Calculations on stannite Cu2HgSiTe4 (I-42m) with MACE-MPA-0 (machine-learned potential) yield a volume of 29 Å³/atom.

With HSE06@PBE, we obtain for a sheet of GaSe (-0.8% biaxial strain in its plane) an ionization energy of 6.4 eV.

With DFT-LDA, we obtain for soda niter (NaNO3) (+2.4% biaxial strain parallel to (0001)) a calculated band gap of 3.0 eV.

With LAK, we obtain for LaAgSTe (P21/c) (+1.6% biaxial strain in the (010) plane) a calculated smallest direct gap of 1.118 eV.

With DFT (PBE), we obtain for InAlSb2 (R3m) (-3% uniaxial strain along [0001]) a volume of 33 Å³/atom.

With SevenNet-0 (machine-learned potential), we obtain for hexagonal Pd8Ge3Si (No. 187) a formation energy of -0.5 eV/atom.

Calculations on trigonal TiSi3O8 (No. 156) (-1.2% [1-100] uniaxial strain) with rigid-ion Morse (force field) yield a volume of 17 Å³/atom.

In the lab, unstrained CsHgCl3 (Pm-3m) shows a volume of 32.20 Å³/atom (diffraction). With MACE-MPA-0 (machine-learned potential), we obtain for cubic CsHgCl3 (Pm-3m) (+1.5% uniaxial strain along [110]) a volume of 32 Å³/atom.

With MS2, we obtain for trigonal TaSi2C3 (No. 156) (remark: doubtful: it includes the strain energy of another functional's geometry) a formation energy of 0.6 eV/atom.

Calculations on trigonal In2GaAlN4 (No. 156) (-1.6% biaxial strain parallel to (0001)) with MACE-MPA-0 (machine-learned potential) yield an energy relative to the unstrained cell of 5.869 meV/atom and a mean in-plane stress, positive in tension of -4.507 GPa.

With DFT (PBEsol), we obtain for ilmenite CdTiO3 (No. 148) a mean electron effective mass of 2.18 m_e.

Calculations on an isolated sheet of PbSe (+4.8% equibiaxial in-plane strain) with LAK yield an ionization energy of 5.0 eV.

With DFT (PBE), we obtain for ScGa2AlN4 (Pm) a calculated band gap of 2.6 eV.

With DFT (PBE), we obtain for cubic Li2NaAs (No. 225) a static dielectric constant of 17.

With r2SCAN meta-GGA, we obtain for trigonal Ga2NAs (No. 156) a density of states within about 0.2 eV of the Fermi level of 0.121 states/eV per atom.

Calculations on trigonal HgZnSe2 (No. 156) (+0.8% biaxial strain parallel to (10-10)) with HSE06 hybrid DFT yield a calculated smallest direct gap of 0.694 eV.